Simulation summary

At the HSE06 level, orthorhombic cesium gold iodide (Cs3Au2I) (Immm, #71) (-3% uniaxial strain along [001]) shows a mean atomic volume of 54.2 Å^3/atom.
According to r2SCAN, monoclinic intermetallic Ti2NbV2Fe (C2/m, #12) has a density of electronic states g(E) within roughly 0.4 eV on either side of the Fermi level of 0.923 states/eV per atom, a largest normal-mode wavenumber at the simulation cell's Brillouin-zone center of 378.9 cm^-1 and a ΔH_mix relative to Ti2V3Fe (R-3m) and Ti2Nb3Fe (R-3m) of 27.70 meV per atom.
At the HSE06 level, monoclinic potassium magnesium copper sulfide (KMgCuS2) (P2/c, #13) (+4.5% shear strain between [001] and [010]) shows a theoretical band gap E_g of 3.64 eV.
At the r2SCAN+rVV10 level, monoclinic intermetallic NiCuAg3 (Cm, #8) (at 8 GPa) shows a mean atomic volume of 13.7 Å^3/atom.
At the HSE06 level, monoclinic intermetallic Ti4TaWAl6 (C2/m, #12) shows a theoretical band gap E_g of 0.00 eV.
According to r2SCAN, orthorhombic intermetallic W3Cr (Cmmm, #65) has a cell length a of 3.111 angstrom, a b-axis lattice constant of 4.428 angstrom, a unit cell dimension c of 8.658 angstrom, a volumetric mass density of 16.80 g cm⁻³ and an average nearest-neighbor distance of 2.613 angstrom.
At the BLYP level, orthorhombic strontium dioxide (SrO2) (Cmcm, #63) shows a mean atomic volume of 18.3 Å^3/atom. As measured, SrO2 (I4/mmm) has a volume of 13.76 Å³/atom (diffraction).
According to BEEF-vdW, BaZnGa2Ge (I-4m2) has a ΔH_f of -0.37 eV per atom.